DFT results

crystal  symmetry  system  theory  result  experiment
tetragonal AlLa₂O₆Sc  P4/mmm, No. 123  at a pressure of 10 GPa  GGA-PBEsol  a-axis lattice constant 5.397 angstrom; cell length c 3.878 angstrom; mass density 6.554 g/cm^3; average nearest-neighbor distance ⟨dNN⟩ 2.032 angstrom  -
MnCo4Ni3  P-4m2  -1% uniaxial strain along [001]  GGA-PBEsol  a-axis lattice constant 3.519 angstrom; cell length c 6.835 angstrom; mass density 9.159 g/cm^3; average nearest-neighbor distance ⟨dNN⟩ 2.426 angstrom; distance from cobalt to the closest atom in its first coordination shell 2.400 angstrom; longest Co–neighbour distance in the first coordination sphere 2.506 angstrom  -
rhombohedral GaS  R3m, No. 160  +2.4% axial strain in the [0001] direction  PBE+D3(BJ)  a-axis lattice constant 3.583 angstrom; cell length c 23.57 angstrom; mass density 3.869 g/cm^3; average nearest-neighbor distance ⟨dNN⟩ 2.341 angstrom; distance from sulfur to the closest atom in its first coordination shell 2.341 angstrom; longest S–neighbour distance in the first coordination sphere 2.342 angstrom  unstrained GaS (3-layer polytype, R3m): a = 3.601, c = 23.38 Å (powder, X-ray diffraction); unstrained GaS (hexagonal (lamellar), P63/mmc): density 3.86 g/cm³
B2 AlCo  -  -  GGA-PBE  a-axis lattice constant 2.852 angstrom; mass density 6.150 g/cm^3; average nearest-neighbor distance ⟨dNN⟩ 2.470 angstrom; distance from aluminum to the closest atom in its first coordination shell 2.470 angstrom; longest Al–neighbour distance in the first coordination sphere 2.470 angstrom  a = 2.86 Å (CsCl type), density 6.14 g/cm³ (B2, from lattice parameters)
InAlO3  C2/m  +3% uniaxial strain along [001]  GGA-PBEsol  a-axis lattice constant 12.73 angstrom; length of lattice vector b 3.159 angstrom; cell length c 6.102 angstrom; mass density 5.264 g/cm^3; average nearest-neighbor distance ⟨dNN⟩ 1.855 angstrom; distance from aluminum to the closest atom in its first coordination shell 1.771 angstrom  -
monoclinic ordered W₀.₅Mo₀.₅Te₂  Pm, No. 6  -  PBE+D3(BJ)  a-axis lattice constant 6.298 angstrom; length of lattice vector b 3.481 angstrom; cell length c 13.40 angstrom; mass density 8.934 g/cm^3; average nearest-neighbor distance ⟨dNN⟩ 2.737 angstrom; cell angle beta (conventional cell) 90.31 deg  -
hexagonal CMn₂P₂V₂  P6̄2m, No. 189  -  GGA-PBE  a-axis lattice constant 9.447 angstrom; cell length c 3.103 angstrom  -
α-cristobalite SiO2  P41212  -0.5% uniaxial strain along [001]  GGA-PBE  a-axis lattice constant 5.090 angstrom; cell length c 7.075 angstrom; mass density 2.177 g/cm^3; average nearest-neighbor distance ⟨dNN⟩ 1.625 angstrom; distance from silicon to the closest atom in its first coordination shell 1.625 angstrom; longest Si–neighbour distance in the first coordination sphere 1.625 angstrom  unstrained SiO2 (cristobalite, P41212): density 2.26 g/cm³ (X-ray density, phase in fly ash sintered at 1200 C, X-ray diffraction); unstrained SiO2 (low-cristobalite, P41212): a = 4.973, c = 6.95 Å (X-ray diffraction)
NbSn2S3Se3  P3m1  -3% biaxial strain in the (0001) plane  PBE+D3(BJ)  a-axis lattice constant 3.514 angstrom; cell length c 18.01 angstrom; mass density 5.720 g/cm^3; average nearest-neighbor distance ⟨dNN⟩ 2.577 angstrom; distance from tin to the closest atom in its first coordination shell 2.543 angstrom; longest Sn–neighbour distance in the first coordination sphere 2.641 angstrom  -
trigonal MoSeTe  P3m1, No. 156  (0001) plane strained biaxially by +0.75%  PBE+D3(BJ)  a-axis lattice constant 3.410 angstrom; cell length c 26.34 angstrom; mass density 7.573 g/cm^3; average nearest-neighbor distance ⟨dNN⟩ 2.616 angstrom; distance from molybdenum to the closest atom in its first coordination shell 2.546 angstrom; longest Mo–neighbour distance in the first coordination sphere 2.712 angstrom  -
orthorhombic ordered W₀.₅Mo₀.₅O₃  Pmma, No. 51  (100) plane strained biaxially by +2%  GGA-PBE  a-axis lattice constant 7.522 angstrom; length of lattice vector b 7.689 angstrom; cell length c 4.148 angstrom; mass density 5.202 g/cm^3; average nearest-neighbor distance ⟨dNN⟩ 1.829 angstrom; distance from oxygen to the closest atom in its first coordination shell 1.711 angstrom  -
MoGe2  Pnma  +1% uniaxial strain along [001]  r2SCAN meta-GGA  a-axis lattice constant 6.339 angstrom; length of lattice vector b 3.452 angstrom; cell length c 8.664 angstrom; mass density 8.450 g/cm^3; average nearest-neighbor distance ⟨dNN⟩ 2.598 angstrom; distance from germanium to the closest atom in its first coordination shell 2.539 angstrom  MoGe2 (Pnma): a = 6.343, b = 3.451, c = 8.582 Å (diffraction, on the paper's own axes); unstrained MoGe2 (β, MoSi2 type, I4/mmm): density 8.91 g/cm³ (X-ray)
alpha-CsCrCl3  P63/mmc  no spin  GGA-PBE  a-axis lattice constant 7.346 angstrom; cell length c 5.780 angstrom; mass density 3.581 g/cm^3; average nearest-neighbor distance ⟨dNN⟩ 2.643 angstrom  CsCrCl3 (hexagonal, CsNiCl3 type, P63/mmc): a = 7.249, c = 6.228 Å
tetragonal As₂Ni₄Zr  P4₂/mnm, No. 136  -  GGA-PBE  a-axis lattice constant 7.080 angstrom; cell length c 3.752 angstrom  -
tetragonal ordered Mg₀.₂₅Zn₀.₇₅Te  I4̄2m, No. 121  -  GGA-PBEsol  a-axis lattice constant 6.166 angstrom; cell length c 12.31 angstrom; mass density 5.184 g/cm^3; average nearest-neighbor distance ⟨dNN⟩ 2.649 angstrom; distance from tellurium to the closest atom in its first coordination shell 2.629 angstrom; longest Te–neighbour distance in the first coordination sphere 2.768 angstrom  -
CsCl-type AlRu  -  at a pressure of 3 GPa  r2SCAN meta-GGA  a-axis lattice constant 2.969 angstrom; mass density 8.124 g/cm^3; average nearest-neighbor distance ⟨dNN⟩ 2.571 angstrom; distance from aluminum to the closest atom in its first coordination shell 2.571 angstrom; longest Al–neighbour distance in the first coordination sphere 2.571 angstrom; relative volume change -1.300 %  AlRu (Pm-3m) at ambient pressure: a = 2.992 Å (diffraction); AlRu (B2, Pm-3m) at ambient pressure: density 7.95 g/cm³